DFT results

GaAl4As3Sb2 [I-4m2], Ge substituting for Al (site 1 of 2), 1 in 20
functional: r²SCAN+D3(BJ)
theoretical width of the largest electronic gap close to E_F: 0.894 eV
theoretical energy gap between occupied and unoccupied states: 0.000 eV

SnCoAc₂O₆ [C2/m, No. 12], neutral Ac vacancy, 30 atoms/cell
functional: CAM-B3LYP
remark: not the ground state
theoretical width of the largest electronic gap close to E_F: 5.415 eV
theoretical energy gap between occupied and unoccupied states: 5.415 eV
total magnetic moment per cell: 12 μ_B
maximum local spin moment: 3.169 μ_B

AgSe₂O₅ [P-1, No. 2], neutral O vacancy (site 5 of 5), 32 atoms/cell
functional: PBEsol+D3(BJ)
theoretical width of the largest electronic gap close to E_F: 1.472 eV
theoretical energy gap between occupied and unoccupied states: 0.036 eV

MnCu₂GeSe₄ [Pmn2₁, No. 31]
functional: HSE06 hybrid DFT
theoretical width of the largest electronic gap close to E_F: 1.070 eV
theoretical energy gap between occupied and unoccupied states: 1.070 eV
maximum local spin moment: 4.506 μ_B
expt.: band gap = 1.48 eV

Li3Ta3O8N [P1], far pair
functional: PBE0
theoretical width of the largest electronic gap close to E_F: 3.696 eV
theoretical energy gap between occupied and unoccupied states: 3.696 eV
total magnetic moment per cell: 2 μ_B
maximum local spin moment: 1.135 μ_B

Ga₇Te₁₀ [R32, No. 155], vanadium-on-Te substitution (site 4 of 5), substitution level 1/20
functional: r²SCAN+rVV10
theoretical width of the largest electronic gap close to E_F: 0.292 eV
theoretical energy gap between occupied and unoccupied states: 0.292 eV

cubic monocalcium silicate perovskite
functional: GW (G₀W₀@r²SCAN)
theoretical width of the largest electronic gap close to E_F: 6.511 eV
theoretical energy gap between occupied and unoccupied states: 6.511 eV

BiYO₄ [P2/c, No. 13]
functional: DFT-LDA
remark: doubtful
theoretical width of the largest electronic gap close to E_F: 3.088 eV
theoretical energy gap between occupied and unoccupied states: 0.825 eV